AgNiSi6Sr2 (space group Amm2, orthorhombic) by PBEsol -> formation energy -0.42 eV/atom
HgK2Te2 (space group I4/mmm, tetragonal) by r2SCAN -> photon energy at which the absorption coefficient reaches 10 μm⁻¹ 3.127 eV, power reflection coefficient at 589 nm 16.23 %, index of refraction n for 589 nm light 2.349, optical constant k at λ = 589 nm 0.025, index of refraction n for 193 nm light 1.799, optical constant k at λ = 193 nm 1.505
Be3Hg2ZnS6 (space group P3m1) by PET-OMAD-S (machine-learned potential) (remark: without LO-TO splitting) -> highest-frequency Γ mode without LO–TO splitting 632 cm⁻¹
Ta3MoSi2 (space group Cmmm) by PET-OMAD-S (machine-learned potential) (remark: without LO-TO splitting) -> highest-frequency Γ mode without LO–TO splitting 351 cm⁻¹
anti-CdI2-type OTi2 (space group P-3m1, trigonal), under uniaxial strain of +2% in the [1-100] direction, other dimensions fixed by HISS -> wavenumber of the lowest-lying optical phonon at the Brillouin zone centre (negative if imaginary) 187.0 cm⁻¹
CdO2Se2Zn3 (space group C2, monoclinic) by mTASK -> CBM effective mass 0.16 m₀
Ge3Nb4Sn (space group Pm, monoclinic) by r²SCAN+SOC -> mean atomic volume 19.4 Å^3/atom
Hg2Mg2Se3Te (space group P-4m2) by LDA -> formation energy -0.68 eV/atom
Ge2MnTe4 (space group C2/m, monoclinic) by MACE-MPA-0 (machine-learned potential) -> bulk modulus B0 33 GPa
CuGaMn (space group P6_3/mmc, hexagonal), under biaxial strain of +2.4% in the (11-20) plane by HSE06 -> mean atomic volume 15.2 Å^3/atom
As2CuGa3Se2 (space group P-4m2, tetragonal) by PBEsol -> c44 45.21 GPa, Poisson's ratio from the Hill-averaged bulk and shear moduli 0.284, aggregate compressional wave velocity VP 4.594 km/s, polycrystalline transverse sound velocity 2.523 km/s, Debye temperature from elastic constants 298.1 K
Au2SeTe2 (space group C2/m, monoclinic) by SCAN+rVV10 -> mean atomic volume 22.8 Å^3/atom
Ta (space group Im-3m, cubic) by r²SCAN+SOC -> mean atomic volume 18.0 Å^3/atom; vs experimental value: volume 18.06 Å³/atom (diffraction)
CdPS2Se (space group C2/m, monoclinic) by PET-OMAD-S+D3(BJ) (machine-learned potential) -> formation energy -0.42 eV/atom
MnRhPtSn (space group F-43m) by r2SCAN -> wavenumber of the lowest-lying optical phonon at the Brillouin zone centre (negative if imaginary) 96.43 cm⁻¹
Pb2S3Sr (space group P-3m1, trigonal) by PBEsol -> formation energy -1.09 eV/atom
Be2Se5Zn3 (space group R3m, rhombohedral) by PBEsol -> wavenumber of the lowest-lying optical phonon at the Brillouin zone centre (negative if imaginary) 41.02 cm⁻¹
CuMoNbRu (space group P2/m, monoclinic) by r2SCAN -> crystallographic density Dx 10.02 g/cm3, mean nearest-neighbour distance 2.717 Å, cell parameter a 4.662 Å, length of lattice vector b 2.821 Å, lattice parameter c 4.719 Å, lattice parameter β (conventional cell) 109.2 degrees
La2GaSi2Ge (space group P-6m2), on the lattice of La2GaAl2Ge by PBEsol -> computed E_gap 0.00 eV
BrCl3Sn (space group Pmn2_1, orthorhombic), under 1.5 GPa pressure by revM11 -> computed E_gap 9.36 eV
Cu2ZnCl4 (space group P-42m) by PBEsol -> c33 39.85 GPa, c44 18.83 GPa, highest Gamma-point phonon wavenumber of the calculated cell 283.2 cm⁻¹, Poisson's ratio from the Hill-averaged bulk and shear moduli 0.328, aggregate compressional wave velocity VP 3.440 km/s, polycrystalline transverse sound velocity 1.739 km/s
BiHf2Nb (space group P4/mmm, tetragonal), in the Hf2NbSb lattice by SCAN+rVV10 -> N(E) within ~0.2 eV of EF 0.592 states/eV per atom, average band velocity magnitude at EF 4.693 10⁵ m/s
ZrTiO4 (space group C2), -1.5% biaxial strain in the (001) plane by r2SCAN -> cell parameter a 5.455 Å, length of lattice vector b 5.468 Å, lattice parameter c 5.812 Å, crystallographic density Dx 4.392 g/cm3, mean nearest-neighbour distance 1.941 Å, shortest O–neighbor distance in the first coordination shell 1.889 Å; vs experimental value: unstrained ZrTiO4 (orthorhombic, Pbcn): density 5.15 g/cm³ (theoretical density from unit cell)
AgGaP2S2Se4 (space group C2, monoclinic) by r²SCAN+D3(BJ) -> highest Gamma-point phonon wavenumber of the calculated cell 537.9 cm⁻¹, formation energy referenced to the C2 phases of AgGaP2S6 and AgGaP2Se6 2.704 meV/atom
BaPdSrZn (space group R3m, rhombohedral), in the BaSrPdAl lattice by r²SCAN+SOC -> N(E) within ~0.2 eV of EF 0.661 states/eV per atom
Ge2La2NbZr (space group Immm, orthorhombic) by r2SCAN -> mean atomic volume 24.6 Å^3/atom
HgS5Zn4 (space group I-4m2, tetragonal) by SCAN+rVV10 -> formation energy -0.81 eV/atom
Al3CuPd2 (space group P-3m1, trigonal) by PBEsol -> bulk modulus B0 159 GPa
AgAl2NaS4 (space group I-4, tetragonal), under biaxial strain of -2% in the (001) plane by r2SCAN (remark: without LO-TO splitting) -> highest-frequency Γ mode without LO–TO splitting 444 cm⁻¹
Ag2H3Rb (space group Immm, orthorhombic) by PBEsol -> mean atomic volume 14.4 Å^3/atom
ScGa3O6 (space group P-6m2) by r2SCAN -> mean atomic volume 11.0 Å^3/atom
AsBaPRu2 (space group I4mm, tetragonal) by r2SCAN -> electron-phonon resistivity at 300 K 26.8 μΩ-cm